DFT results

When TiC (space group P6/mmm, no. 191) is calculated with GFN1-xTB (tight binding), the mean atomic volume is 10 Å³ per atom. Measurements on TiC (Fm-3m) find a volume of 10.13 Å³/atom (diffraction).
We ran r²SCAN+D4 on Cs2KOI (space group P4/mmm) (remark: doubtful) and found that its direction-averaged optical dielectric constant is 3.116 and its long-wavelength refractive index n<sub>∞</sub> averaged over polarisation directions is 1.765.
When BaSrBiVO<sub>6</sub> (space group R3, no. 146) (in the BaSrBiSbO<sub>6</sub> lattice) is calculated with SCAN, the calculated band gap is 2.0 eV.
We ran rVV10 on HgGaBr<sub>4</sub> (space group P-1, no. 2) (remark: without LO-TO splitting) and found that its highest-frequency Γ mode without LO–TO splitting is 272 1/cm.